First-principles data

Crystal; Symmetry; Method; Remark; Result; experiment
ZrTl; I4/mcm, #140; r2SCAN meta-GGA; -; net magnetic moment μ 0.00 Bohr magnetons per atom; -
KTi₄O₈; I4/m, #87; r2SCAN meta-GGA; the magnetic order is undecided; net magnetic moment μ 0.08 Bohr magnetons per atom; -
O1-CoO2; P-3m1; r²SCAN+rVV10; the magnetic order is undecided; net magnetic moment μ 0.00 Bohr magnetons per atom; -
KSnCl₃ (potassium trichlorostannate); Pnma, #62; G0W0 with the Bethe-Salpeter equation (from r²SCAN); estimated for the indirect exciton, with the direct one at 4.60 eV; calculated G0W0+BSE optical gap 4.41 eV; -
KV2F6; Fm-3m; r2SCAN meta-GGA; -; net magnetic moment μ 0.56 Bohr magnetons per atom; -
Sc₂Fe; I4/mcm, #140; DFT (PBE); -; net magnetic moment μ 0.18 Bohr magnetons per atom; -
KN₃ (potassium azide); P3₁21, #152; an optimally tuned hybrid; -; calculated bandgap 8.26 eV; -
rock-salt strontium telluride; -; r²SCAN+rVV10; -; calculated min. direct gap 2.84 eV; smallest direct gap = 3.6 eV (optical spectroscopy)
KMn4AsTe3; Amm2; r²SCAN+rVV10; -; "mass per unit volume 4.38 g/cm3; energy above the convex hull of competing phases 37 meV/atom; cohesive energy (E_coh) 3.46 eV/atom"; -
Sr3W2O9; R-3m; HSE06 hybrid DFT; -; calculated min. direct gap 4.04 eV; -
BaRhBi; P213; r²SCAN+rVV10; -; cell volume per atom 30.6 Å^3/atom; -
trirutile-type LiV₂F₆; -; r²SCANh; -; formation energy from the elements -3.38 eV/atom; -